DFT results

- Cu<sub>2</sub>ScMg (P4/mmm, #123): PET-OMat-S (machine-learned potential) wavenumber of the lowest-lying optical phonon at the Brillouin zone centre (negative if imaginary) 114.5 1/cm
- AlReGe (P4/nmm, #129): r²SCAN-L calculated minimum vertical band gap 0.939 eV
- AlAu<sub>2</sub>Zr (Fm-3m, #225): HISS calculated electronic band gap 0.0 eV
- ScAgZn2 (Fm-3m): PBEsol cell volume per atom 16 Å3/atom
- ordered Sr<sub>0.5</sub>Ca<sub>0.5</sub>C<sub>2</sub>N<sub>2</sub>S<sub>2</sub> (C2, #5): PBEsol elastic Debye temperature θ<sub>D</sub> 324.7 K
- AlLa<sub>2</sub>Mg (P4/mmm, #123): mBEEF calculated electronic band gap 0.0 eV
- Hg<sub>2</sub>Mg<sub>4</sub>Te<sub>3</sub>S<sub>3</sub> (P1, #1): HSE06 cell volume per atom 29 Å3/atom
- AlB<sub>2</sub>As<sub>3</sub> (I-4m2, #119), at 2.5 GPa: HSE06 calculated minimum vertical band gap 1.418 eV
- MgO (Fm-3m), +1.5% uniaxial strain along [111]: PBEsol cell volume per atom 9 Å3/atom [measured: unstrained MgO (Fm-3m): volume = 9.34 Å³/atom (296 K, diffraction)]
- GaInS<sub>3</sub> (Cmc2<sub>1</sub>, #36): HSE12+SOC calculated minimum vertical band gap 3.251 eV [measured: GaInS3 (P61): band gap = 2.73 eV (imaging spectroscopic ellipsometry)]
- MoTaS<sub>3</sub>Te (P3m1, #156), -2% biaxial strain in the (0001) plane: r²SCAN+SOC (remark: doubtful: a missing or small moment may come from starting with too little spin, or none) electronic DOS in a window of about ±0.2 eV centered on the Fermi energy 0.692 states/eV per atom, maximum site-projected spin moment 0.031 Bohr magnetons
- AlPtMoW (F-43m, #216): BEEF-vdW (remark: without LO-TO splitting) highest phonon wavenumber at q = 0 (without LO–TO splitting) 283 1/cm